{"compound": "ZnS", "space_group": "P3m1", "system": "at 300 K", "method": "DFT-r2SCAN", "median free path (heat carriers) [nm]": 310, "median speed (heat carriers) [km/s]": 2.7, "median lifetime (heat carriers) [ps]": 110}
{"compound": "BaSe2", "space_group": "C2/c", "method": "r2SCAN+rVV10", "volume [Å³ per atom]": 33.0, "lab value": "volume = 33.10 Å³/atom (diffraction)"}
{"compound": "Gd1 Te2 Tl1", "space_group": "R-3m, no. 166", "method": "r2SCAN+rVV10 and PBEsol", "highest polar longitudinal frequency [cm-1]": 156}
{"compound": "Cu2 O2 S1 Se1 Y2", "space_group": "P4mm, no. 99", "method": "DFT-r2SCAN", "mean phonon frequency (Y) [cm-1]": 177, "mean phonon frequency (Cu) [cm-1]": 92, "mean phonon frequency (O) [cm-1]": 442, "mean phonon frequency (Se) [cm-1]": 136, "mean phonon frequency (S) [cm-1]": 229}
{"compound": "Ca3 O8 Ta2", "space_group": "Cmce, no. 64", "system": "evaluated at temperature T = 300 K", "method": "DFT-r2SCAN", "lattice thermal conductivity [W/(m K)]": 4.5, "isotopically pure lattice thermal conductivity [W/(m K)]": 4.5, "lattice thermal conductivity in 100 nm grains [W/(m K)]": 2.9, "lattice thermal diffusivity [mm²/s]": 2.1, "isochoric heat capacity [MJ/(m³ K)]": 2.12, "heat capacity weighted anharmonic linewidth percent of frequency": 2.2}
{"compound": "vanadium(IV) oxide (VO2)", "space_group": "Pbca, no. 61", "system": "evaluated at temperature T = 600 K", "method": "r2SCAN+U", "remark": "These force constants put the top of the spectrum at 813 cm⁻¹, where frozen waves give 856, so the fit is doubtful", "median free path (heat carriers) [nm]": 14, "median speed (heat carriers) [km/s]": 4.2, "median lifetime (heat carriers) [ps]": 3.2}
{"compound": "Bi1 H1 O6 Se2", "space_group": "Cmc21, no. 36", "method": "r2SCAN and r2SCAN+rVV10", "largest Pockels coefficient [pm/V]": 4.75, "largest n3r [pm/V]": 23.9, "largest n3r over the permittivity along the field [pm/V]": 5.13}
{"compound": "Ba1 O3 Sn2", "space_group": "C2/c, no. 15", "method": "DFT-r2SCAN", "highest mode slope [cm-1/GPa]": -0.7, "highest mode Gruneisen parameter": -0.05, "least Gruneisen parameter of modes from 50 cm-1": -0.05, "bulk modulus [GPa]": 42}
{"compound": "Mn1 Se4 Zr1", "space_group": "C2/m, no. 12", "system": "evaluated at temperature T = 600 K", "method": "r2SCAN+rVV10", "frequency below which heat is carried (50%) [cm-1]": 42, "frequency below which heat is carried (90%) [cm-1]": 103}
{"compound": "NH4ZnBP2O8", "space_group": "P-1", "method": "DFT-r2SCAN", "rms displacement at 298 K (Zn, a) [Å]": 0.103, "rms displacement at 298 K (Zn, b) [Å]": 0.106, "rms displacement at 298 K (Zn, c) [Å]": 0.098, "rms displacement at 298 K (B, a) [Å]": 0.082, "rms displacement at 298 K (B, b) [Å]": 0.091, "rms displacement at 298 K (B, c) [Å]": 0.093}
{"compound": "Au1 Sn1 Tm1", "space_group": "F-43m, no. 216", "system": "positive charge carriers (holes)", "method": "r2SCAN+SOC", "remark": "The undoped crystal's own electrons and holes change the coefficient by 10 μV/K or more up to 10²⁰ per cm³ at 300 K, up to 10²⁰ at 600 K and up to 10²⁰ at 900 K, and the second set's often at heavier doping and lower temperature too. Those values, of which some even have their sign reversed, hang on the overlap, and on giving electrons and holes the same relaxation time. r2SCAN can close a real gap. In the DFT code and without spin-orbit coupling, HSE06 gives these bands a gap of 0.19 eV", "Seebeck coefficient at 300 K (doping 1e+18 per cm³) [μV/K]": -35, "Seebeck coefficient at 300 K (doping 1e+19 per cm³) [μV/K]": -25, "Seebeck coefficient at 300 K (doping 1e+20 per cm³) [μV/K]": 54, "Seebeck coefficient at 300 K (doping 1e+21 per cm³) [μV/K]": 23}
{"compound": "K2 Mg2 O7 Si2", "space_group": "P-31m, no. 162", "system": "evaluated at temperature T = 600 K", "method": "DFT-r2SCAN", "frequency below which heat is carried (50%) [cm-1]": 112, "frequency below which heat is carried (90%) [cm-1]": 464}
{"compound": "Ag2 Ba1 S4 Zr1", "space_group": "I222, no. 23", "method": "r2SCAN and r2SCAN+rVV10", "highest polar longitudinal frequency [cm-1]": 389}
{"compound": "Bi2Se3", "space_group": "C2/m", "method": "r2SCAN+rVV10 and r2SCAN", "strongest infrared line [cm-1]": 82, "strongest infrared line's intensity [km/mol]": 818, "total infrared intensity [km/mol]": 1787, "highest polar longitudinal frequency [cm-1]": 192}
{"compound": "dimagnesium silicate (Mg2SiO4)", "space_group": "Cmc21, no. 36", "system": "evaluated at temperature T = 600 K", "method": "DFT-r2SCAN", "lattice thermal conductivity within one 100 nm grain (a) [W/(m K)]": 7.2, "lattice thermal conductivity within one 100 nm grain (b) [W/(m K)]": 3.4, "lattice thermal conductivity within one 100 nm grain (c) [W/(m K)]": 4.0}
{"compound": "Bi4 La2 O9", "space_group": "C2, no. 5", "method": "r2SCAN+SOC", "undoped conductivity over relaxation time (900 K) [×10¹⁸ per Ω m s]": 8.2e-05}
{"compound": "ordered W0.25Mo0.75S2", "space_group": "P-6m2, no. 187", "system": "Mo 3d core electrons, reference: molybdenum, in space group 229", "method": "DFT-r2SCAN", "binding energy from the valence band top [eV]": 228.73, "binding energy shift [eV]": 0.83, "initial state part of the shift [eV]": 0.58, "screening part of the shift [eV]": 0.25}
{"compound": "Ag4 Mg1 Y5", "space_group": "P4/mmm, no. 123", "method": "DFT-r2SCAN", "resistivity at 300 K (a) [μΩ cm]": 27, "resistivity at 300 K (c) [μΩ cm]": 35}
{"compound": "ordered Hg0.5Cd0.25Zn0.25S", "space_group": "I-42m, no. 121", "method": "HSE06+SOC", "undoped Seebeck coefficient (a, 900 K) [μV/K]": -509, "undoped Seebeck coefficient (c, 900 K) [μV/K]": -488}
{"compound": "As3 Ga3 In2 S3", "space_group": "Pmm2, no. 25", "method": "r2SCAN+SOC", "undoped Seebeck coefficient with scattering by density of states (900 K) [μV/K]": -682}
{"compound": "huntite-type dysprosium aluminoborate", "method": "DFT-r2SCAN", "remark": "signs depend on the cell's orientation", "piezoelectric stress coefficient (e11) [C/m²]": 0.95, "piezoelectric stress coefficient (e14) [C/m²]": -0.34}
{"compound": "scandium oxysulphide (Sc2O2S)", "space_group": "P63/mmc, no. 194", "system": "evaluated at temperature T = 300 K", "method": "DFT-r2SCAN", "frequency below which heat is carried in 100 nm grains (50%) [cm-1]": 165, "frequency below which heat is carried in 100 nm grains (90%) [cm-1]": 304}
{"compound": "Dy3 Ga1 Ni1 Se7", "space_group": "P63, no. 173", "method": "DFT-r2SCAN", "vibrational free energy (50 K) [meV/atom]": 24, "vibrational free energy (100 K) [meV/atom]": 19, "vibrational free energy (200 K) [meV/atom]": -5, "vibrational free energy (298 K) [meV/atom]": -40, "vibrational free energy (600 K) [meV/atom]": -192, "vibrational free energy (1000 K) [meV/atom]": -453}
{"compound": "CaPdTe", "space_group": "P63/mmc", "method": "r2SCAN+SOC", "remark": "The undoped crystal's own electrons and holes change the coefficient by 10 μV/K or more up to 10¹⁸ per cm³ at 300 K, up to 10¹⁹ at 600 K and up to 10²⁰ at 900 K, and the second set's often at heavier doping and lower temperature too. Those values hang on the gap, and on giving electrons and holes the same relaxation time. r2SCAN usually makes a gap too narrow. HSE06 gives these bands a gap of 0.14 eV", "undoped carriers of each sign (300 K) [per cm³]": 8.8e+17, "undoped carriers of each sign (600 K) [per cm³]": 7.3e+18, "undoped carriers of each sign (900 K) [per cm³]": 2.7e+19}
{"compound": "As1 O4 Zr1", "space_group": "Cm, no. 8", "method": "DFT-r2SCAN", "remark": "signs depend on the cell's orientation", "second-harmonic coefficient (d33) [pm/V]": 7.36, "second-harmonic coefficient (d11) [pm/V]": -2.87, "second-harmonic coefficient (d13) [pm/V]": 2.02, "second-harmonic coefficient (d31) [pm/V]": 1.14, "second-harmonic coefficient (d12) [pm/V]": 0.41, "second-harmonic coefficient (d32) [pm/V]": 0.26}
{"compound": "O7 Se1 Te2", "space_group": "Pmn21, no. 31", "system": "negative charge carriers (e⁻)", "method": "HSE06+SOC", "Seebeck coefficient at 300 K (doping 1e+18 per cm³) [μV/K]": -649, "Seebeck coefficient at 300 K (doping 1e+19 per cm³) [μV/K]": -451, "Seebeck coefficient at 300 K (doping 1e+20 per cm³) [μV/K]": -260, "Seebeck coefficient at 300 K (doping 1e+21 per cm³) [μV/K]": -97}
{"compound": "CaBi2O(BO3)2", "space_group": "Pnma", "method": "r2SCAN+rVV10", "remark": "without LO-TO splitting", "top optical phonon [cm⁻¹]": 1418}
{"compound": "Cu3 Nb1 S2 Te2", "space_group": "Cmm2, no. 35", "method": "DFT-r2SCAN", "rms displacement along one axis at 298 K (Cu) [Å]": 0.118, "rms displacement along one axis at 298 K (Nb) [Å]": 0.080, "rms displacement along one axis at 298 K (Te) [Å]": 0.100, "rms displacement along one axis at 298 K (S) [Å]": 0.099}
{"compound": "NiAs-type TiAs", "space_group": "P63/mmc", "method": "DFT-r2SCAN", "electron phonon coupling lambda": 0.33, "three lowest branches share of lambda [%]": 36, "superconducting temperature [K]": 0.00, "superconducting temperature anisotropic [K]": 0.15, "Sommerfeld coefficient with phonon enhancement [mJ/(K² mol of formula units)]": 5.1, "states of both spins at Fermi level [per eV per atom]": 0.82}
{"compound": "TbMnO3", "space_group": "Pnma", "method": "r2SCAN+U", "nearest neighbours (Mn–O) [Å]": 1.91, "nearest neighbours (Tb–O) [Å]": 2.26}
{"compound": "LuN", "space_group": "Fm-3m", "method": "r2SCAN+SOC", "remark": "The undoped crystal's own electrons and holes change the coefficient by 10 μV/K or more up to 10¹⁹ per cm³ at 300 K, up to 10²⁰ at 600 K and up to 10²⁰ at 900 K, and the second set's often at heavier doping and lower temperature too. Those values, of which some even have their sign reversed, hang on the gap, and on giving electrons and holes the same relaxation time. r2SCAN usually makes a gap too narrow", "undoped carriers of each sign (300 K) [per cm³]": 6.5e+17, "undoped carriers of each sign (600 K) [per cm³]": 9e+18, "undoped carriers of each sign (900 K) [per cm³]": 2.8e+19}
{"compound": "ordered ZnGeAs0.5P1.5", "space_group": "C2, no. 5", "method": "DFT-r2SCAN", "remark": "signs depend on the cell's orientation", "piezoelectric stress coefficient (e14) [C/m²]": 0.08, "piezoelectric stress coefficient (e16) [C/m²]": -0.08, "piezoelectric stress coefficient (e21) [C/m²]": -0.08, "piezoelectric stress coefficient (e22) [C/m²]": -0.01, "piezoelectric stress coefficient (e23) [C/m²]": 0.00, "piezoelectric stress coefficient (e25) [C/m²]": 0.05}